Computed values

We ran GFN1-xTB (tight binding) on face-centered cubic Rh (at 5 GPa) and found that its V/N is 13.9 Å3/atom. In experiments on Rh (Fm-3m) at ambient pressure, the volume is 13.75 Å³/atom (diffraction).
We ran DFT-r2SCAN on InI3O9 [P63] and found that its calculated Eg (direct) is 3.847 eV.
When gamma-CuI [F-43m] is calculated with LDA (VWN) (remark: doubtful: it includes the strain energy of another functional's geometry), the total-energy difference E − E_P-3m1 is 4.44 meV atom⁻¹.
When ordered Si0.5Ge0.125Sn0.375 [R3m] (-0.8% biaxial strain parallel to (0001)) is calculated with DFT-PBE, the V/N is 26.2 Å3/atom.
We ran revTPSS on Sc2In3AlN6 [Amm2] (remark: doubtful: it includes the strain energy of another functional's geometry) and found that its E_f is -0.66 eV/atom.
When MgCd2Mn3Te6 [P4/mmm] (at 3 GPa) is calculated with MACE-MPA-0 (machine-learned potential), the V/N is 25.0 Å3/atom.
When CoAg2Al [P3m1] is calculated with MACE-MPA-0 (machine-learned potential), the V/N is 15.4 Å3/atom.
When NaFeAs [P4/nmm] is calculated with PET-OMat-S (machine-learned potential), the lowest Γ-point phonon frequency excluding acoustic modes (imaginary reported as negative) is 123.5 cm^-1.
When CsCl-type IrAl (at 2 GPa) is calculated with optB88-vdW (remark: doubtful), the DOS within ~0.2 eV of EF is 0.267 states/eV per atom.
When rhombohedral BaTiO3 (+2% biaxial strain parallel to (0001)) is calculated with DFT-HSE06, the calculated Eg (direct) is 4.663 eV. Measurements on unstrained BaTiO3 (tetragonal, P4mm) find a smallest direct gap of 3.13 eV (single crystal, 298 K, from k^2 extrapolation, optical absorption edge).
When ordered Zr0.5Ti0.5N [P4/mmm] (+2.4% biaxial strain parallel to (001)) is calculated with DFT-r2SCAN, the DOS within ~0.2 eV of EF is 0.440 states/eV per atom and the average Fermi velocity is 7.015 10⁵ m/s.
We ran TPSS on marcasite-type RuSb2 (-1% biaxial strain parallel to (001)) and found that its V/N is 21.1 Å3/atom. Experiment gives unstrained RuSb2 (Pnnm) a volume of 21.05 Å³/atom (diffraction).
We ran PBE+D3(BJ) on ordered ReS1.25Se0.75 [P3m1] and found that its calculated band gap Eg is 0.00 eV.
When ordered Hf0.5Zr0.5O2 [I41/a] is calculated with DFT (LDA) (remark: doubtful: it includes the strain energy of another functional's geometry), the total-energy difference E − E_P21 is 31.30 meV atom⁻¹.
We ran DFT-PBE on CdMnTe2 [Cmmm] (-2% biaxial strain parallel to (100)) (remark: doubtful) and found that its shortest bond length from Mn to its first coordination sphere is 2.906 Å, its first-shell Mn bond distance (max.) is 2.987 Å and its εzz (z normal to the (100) plane) is 2.078 %.
When ordered Ge0.75Si0.25 [P3m1] (+1.2% biaxial strain parallel to (0001)) is calculated with GFN1-xTB (tight binding), the V/N is 24.1 Å3/atom.